First-principles data

We ran HSE06 on Mg2ScTaO6 [R3] and found that its theoretical band gap is 6.11 eV.
When In5P4Sb [I-4m2] is calculated with BEEF-vdW, the energy of formation is -0.16 eV per atom.
When Si3GeTe4I4 [P1] (ε_biax = -2.25% in the (010) plane) is calculated with rVV10, the lowest optical phonon at the zone centre (negative if imaginary) is 32.34 cm⁻¹.
We ran PBEsol on HfSn2GeO8 [Cmm2] and found that its long-wavelength refractive index (mean over directions) is 2.142.
When CsNaS [P-6m2] is calculated with PET-OMAD-S (machine-learned potential), the volume is 31.2 Å³ per atom. In experiments on CsNaS (P4/nmm), the volume is 30.43 Å³/atom (diffraction).
We ran LDA on Mg3Ga3Si2TaO14 [P321] and found that its theoretical smallest direct gap is 3.748 eV.
We ran PET-OMat-S (machine-learned potential) on Au2CdSiTe4 [I-42m] (in the Au2ZnSiTe4 lattice) (remark: without LO-TO splitting) and found that its top optical phonon is 335 cm⁻¹.
We ran MACE-MPA-0 (machine-learned potential) on MgHg4Se2Te3 [R3m] and found that its volume is 34.3 Å³ per atom.